compound  symmetry  system  theory  remark  net spin moment [μ_B/atom]  expt.
tetragonal IrCoAl2  P4/mmm, tetragonal  ε_biax = +2% in the (001) plane  HSE06  -  0.13  -
hexagonal Na6FeS4  P63mc, hexagonal  -  SOGGA  -  0.36  -
tetragonal MoFe2AuN  P4/mmm, tetragonal  -  PBEsol  -  0.97  -
orthorhombic VCo4Ga3  Cmcm, orthorhombic  -  optPBE-vdW  -  0.25  -
monoclinic NaAgMnTe2  Cm, monoclinic  at 1.5 GPa  HSE06  -  0.00  -
orthorhombic Sc3FeO6  Cmc21, orthorhombic  magnetic ordering: ferromagnetic  r²SCAN  -  0.50  -
tetragonal FePd6Sb  P4/mmm, tetragonal  ε_biax = -1.5% in the (001) plane  PBEsol  -  0.58  -
orthorhombic MnFePtNi5  Amm2, orthorhombic  -  optB88-vdW+SOC  -  1.19  -
trigonal Pb2VMo2Se10  P-3m1, trigonal  keeping the Sn2VMo2Se10 lattice  rVV10  -  0.08  -
Pd3Ni5  Cmmm  -  r²SCAN  -  0.63  -
Y3TiO6  R3  -  MS1  -  0.10  -
monoclinic Mn4P3  C2/m, monoclinic  at 3 GPa  HSE06  -  1.69  -
FeN  F-43m  on the lattice of ZnN  LDA  -  0.00  -
trigonal Fe3CoPdNi  P3m1, trigonal  -  WC  -  1.74  -
TaOsAgO6  P312  +2% biaxial strain in the (0001) plane  r2SCAN+rVV10  -  0.22  -
MnFe4Co2Pt  I4/mmm  -  rMS-RPBEl  -  2.29  -
L10 CoPt  -  under uniaxial strain of +1% in the [001] direction  PBEsol  -  1.09  unstrained CoPt (P4/mmm): net moment 1.2 μB/atom
cubic CoAg3  Pm-3m, cubic  -  HSE06  doubtful  0.49  -
orthorhombic VAl2Fe  Cccm, orthorhombic  -  r²SCAN  -  0.64  -
rhombohedral V3Cr3RhGa  R3, rhombohedral  keeping the V3Mo3RhGa lattice  r²SCAN  doubtful  0.39  -
trigonal RuIr2Co2  P-3m1, trigonal  spin spiral, turn angle 120°  vdW-DF2  -  0.00  -
tetragonal EuAuTeF  P4/nmm, tetragonal  -  PBEsol+SOC  -  1.73  -
TiFe4Ir  F-43m  spins parallel  HISS  -  1.85  -
orthorhombic Cr2Fe  Cmcm, orthorhombic  -  PBEsol  -  0.60  -